Compound  Space group  System  Theory  Result  experiment
RaBiO2Cl  Cmcm  (130) surface  r²SCAN+rVV10  surface energy 0.48 J m⁻²  -
Pt4Si  P4/nmm  -  r2SCAN meta-GGA  density ρ 17.45 g/cm³; energy relative to competing phases 4 meV/atom; cohesive energy of the solid 5.96 eV atom⁻¹; total DOS at the Fermi energy 0.45 per eV per atom  -
Cs6Ni5F16  Cmce  -  r²SCAN+U  bulk modulus B_0 35 GPa  -
Ca1 O6 Si1 Te1  P312, No. 149  -  SCAN  formation energy from the elements -2.33 eV atom⁻¹  -
Cs2 F5 Mn1  P4/mmm, No. 123  -  r²SCAN+DMFT at 600 K, paramagnetic  highest DMFT-calculated instantaneous local moment along the quantization axis 3.96 Bohr magnetons; largest long-time local moment (z component, paramagnetic DMFT) 3.91 Bohr magnetons; E_g (DMFT, paramagnetic) 2.74 eV  -
O'3-sodium nickel dioxide  -  -  HSE06 hybrid DFT  calculated E_gap 1.94 eV  -
τ-Zr2Co21B6  -  double counting: fixed, kelvin: 600  r²SCAN+DMFT at 600 K with a fixed double counting  minimum of the magnetic-ion character at the VBM and at the CBM (DMFT, 0 if gapless or if the gap is set by a wide band) 0.00 %  -
Co3Al2Sn2  Immm  (100) surface  r2SCAN meta-GGA  surface energy 1.30 J m⁻²  -
B2 Fe1 Na3 O6  P2_1/c, No. 14  -  r²SCAN+U  E(lowest collinear) − E(spin spiral) 0.0 meV per magnetic atom; angle away from parallel or antiparallel alignment for the spiral's nearest rotating spins 0.00 °; twist rate of the spin spiral 0 ° per nm  -
fluorite CdF2  Fm-3m  -  r2SCAN meta-GGA  formation energy from the elements -2.50 eV atom⁻¹  formation enthalpy = -700.4 kJ/mol (C1 (fluorite), 298.15 K)
Na1 S3 Tl1  Cmc2_1, No. 36  -  r²SCAN+rVV10  average volume per atom 23.5 Å³/atom  -
Y2PtSn  Fm-3m  -  r²SCAN+rVV10  formation energy from the elements -0.94 eV atom⁻¹  -
hauerite (MnS2)  Pa-3  -  r2SCAN meta-GGA  formation energy from the elements -0.72 eV atom⁻¹  formation enthalpy = -225.71 kJ/mol (298 K)
hexagonal MnNiGa  P6_3/mmc, No. 194  -  r2SCAN meta-GGA  largest atomic magnetic moment 3.75 Bohr magnetons; saturation magnetic polarisation J_s 1.20 T; absolute DOS spin polarization at E_F 3 %; energy of the lowest non-ferromagnetic order relative to the ferromagnetic state 76 meV per magnetic atom  -
L12 trinickel silicide  -  (211) facet, ISPIN = 1  r2SCAN meta-GGA  E_vac − E_F 4.79 eV  -
SrCa3Pt  Cmmm  -  r2SCAN meta-GGA  average volume per atom 35.3 Å³/atom  -
Cu2 Y3  P4/mbm, No. 127  -  r2SCAN meta-GGA  relative mass taken up as H2 in the first step 0.51 %  -
Be3 Hf2  Cmcm, No. 63  -  r2SCAN meta-GGA  density ρ 9.10 g/cm³; energy relative to competing phases 23 meV/atom; cohesive energy of the solid 5.01 eV atom⁻¹; total DOS at the Fermi energy 0.54 per eV per atom  -
Co2N  Pnnm  -  r2SCAN meta-GGA  average volume per atom 9.2 Å³/atom  volume = 9.52 Å³/atom (diffraction)
Al5 Mn1  C2/m, No. 12  -  r2SCAN meta-GGA  shear modulus of elasticity 52 GPa; Young's modulus of elasticity 130 GPa  -
ZrGe  Pnma  -  r2SCAN meta-GGA  average volume per atom 18.8 Å³/atom  -
ordered Sb2Te1.5Se1.5  Cm, No. 8  -  r2SCAN meta-GGA  density ρ 5.85 g/cm³; energy relative to competing phases 7 meV/atom; cohesive energy of the solid 2.66 eV atom⁻¹  -
Fe3Co4  I4/mmm  -  r²SCAN with spin-orbit coupling in second variation  orbital moment m_L of the most magnetic atom calculated with r²SCAN 0.044 Bohr magnetons  -
Th3Al2C2  I4/mmm  -  derived from the RPA on the volume (on r²SCAN's orbitals)  thorium density in the compound from the random-phase approximation 7.84 g/cm³  -